First-principles data

Crystal	Symmetry	System	Method	Remark	Result	observed
Cu2KRb3Sb2	Pm, #6	-3.6% uniaxial deformation along [100], cell otherwise fixed	HSE06	-	calculated bandgap energy 1.80 eV	-
MgTe	F-43m	at 1.5 GPa	HSE06	-	calculated lowest direct band-gap energy E_dir 3.437 eV; hole conductivity effective mass (directional harmonic mean) 0.425 m₀	MgTe (F-43m) at ambient pressure: band gap 3.6 eV
Cu5PtNi5W	Cm, #8	at 2.5 GPa	r2SCAN	-	average volume per atom 11.6 Å³/atom	-
NiRu3W2	Cm, #8	under biaxial strain of +2.4% in the (100) plane	r2SCAN+SOC	-	mean density of states in a window of roughly ±0.2 eV centred on E_F 1.042 states/eV per atom	-
Bi3Mg4Rb	P4/mmm, #123	-	PBEsol	-	compression modulus 22 GPa	-
Ga5B3N7Sb	P3m1, #156	-	LDA	-	mean density of states in a window of roughly ±0.4 eV centred on E_F 0.069 states/eV per atom	-
NbTaK2O6	Cm, #8	uniaxially strained by +2% along [001]	PBEsol	-	average volume per atom 12.8 Å³/atom	-
Ag3NaFr4S4	C2/m, #12	-	PBEsol	-	hole conductivity effective mass (directional harmonic mean) 1.093 m₀	-
MnY3O	P4/mbm, #127	-	PBEsol	without LO-TO splitting	ω_max(Γ) 389 1/cm	-
FeSc2BaO6	R-3, #148	applied [0001]–[1-100] shear of +0.75%	PBEsol	-	mean density of states in a window of roughly ±0.2 eV centred on E_F 0.550 states/eV per atom; DOS spin polarization near E_F -100 %; largest local spin magnetic moment μ_spin 1.600 μ_B; total energy per atom referenced to zero strain 0.086 meV/atom; σ_shear 0.296 GPa	-
Rh8CuNi	P4/mmm	at 16 GPa	r2SCAN	-	average volume per atom 12.6 Å³/atom	-
SnBi2Se2Te2	Imm2	-	PET-MAD-S 1.6 (machine-learned potential)	-	lowest zone-centre optic mode frequency (negative when imaginary) -66.10 1/cm	-
MgSbTe2Br	C2/m	-	evGW@r2SCAN	-	calculated lowest direct band-gap energy E_dir 2.324 eV	-
Cu2Cs3I	P4/mmm, #123	using the Cs3Au2I cell parameters	vdW-DF2	-	compression modulus 10 GPa	-
Pb2CaNP	P4/mmm	-	BEEF-vdW	-	E_f 0.05 eV per atom	-
NaCs2NF6	Fm-3m, #225	-	HSE06	doubtful	hole conductivity effective mass (directional harmonic mean) 6.697 m₀	-